First-principles data

We ran PBE on a B2 NiAl(110) slab in Pm-3m (4.1 Å thick layer) and found that its work function is 4.75 eV. When it is measured, the work function is 4.8 eV (single crystal, (110) face). When a tetragonal ZrO2(100) slab (7.2 Å thick layer) is calculated with r2SCAN+rVV10 (remark: doubtful: the cells may differ in a second way, such as a distortion that only some of them made, so their differences needn't come from the stated change), the CBM depth below vacuum is 2.29 eV. As measured, ZrO2 (phase not stated) has an electron affinity of 2.4 eV. We ran PET-OMat-S (machine-learned potential) on NbVN2 in P3m1 and found that its heat of formation is -0.81 eV per atom. We ran PBE+D3(BJ) on a 2D form of TaTe2 in R-3m (thickness of 3 layers) and found that its density of states within about 0.2 eV of the Fermi energy is 0.631 states/eV per atom. When a zincblende MgSe(110) slab (12.6 Å thick layer) is calculated with PBEsol, the surface energy per unit area is 0.50 J m⁻². We ran PBEsol on tantalum-site molybdenum (MoTa) in TaAlO4 in P2/c (1 of 4 replaced) and found that its length of lattice vector a is 4.510 angstrom, its lattice parameter b is 5.443 angstrom, its lattice parameter c is 4.904 angstrom, its mean dopant-site bond length (CN = 6) is 1.976 angstrom and its relative variation of the volume per atom is -0.335 %. We ran HSEsol on the (110) surface of zinc-blende CdSe in F-43m (4.4 Å film) and found that its calculated band gap is 2.74 eV. In experiments on bulk CdSe (sphalerite, F-43m), the band gap is 1.7 eV (300 K, direct). We ran GFN1-xTB (tight binding) on In2Ga2N3As in Cm and found that its Γ-point frequency of the computational cell's topmost phonon branch is 401.2 cm⁻¹ and its energy relative to the composition-weighted average of In4N3As and Ga4N3As in their Cm forms is -42.34 meV/atom.